Calculated properties

PBE0 run on alpha-B3O6Sm finished: volume = 9.9 Å³/atom [lab value: volume = 10.00 Å³/atom (diffraction)]
r²SCAN+rVV10 run on orthorhombic MnNZr2 in Cmcm finished: calculated band gap = 0.00 eV
HSE06 run on monoclinic Cl4Cs2CuLi in C2 finished: calculated band gap = 4.32 eV
r²SCAN+rVV10 run on B3 OZn finished: volume = 11.7 Å³/atom [lab value: OZn (P63mc): volume = 11.90 Å³/atom (298 K, diffraction)]
r2SCAN run on orthorhombic LiMnTe2 in Pna2_1 finished: density = 4.34 g/cm³, energy above competing phases = 139 meV/atom, cohesive energy = 2.94 eV/atom, states at Fermi level = 0.36 per eV per atom
r²SCAN+U run on K2CoMnO4 in I-4 finished: calculated band gap = 0.00 eV
HSE06 run on orthorhombic Br5ClHg3 in Cmc2_1 finished: calculated least direct gap = 3.39 eV
r²SCAN+D3 run on hexagonal Al3C3La in P6_3/mmc finished: volume = 13.3 Å³/atom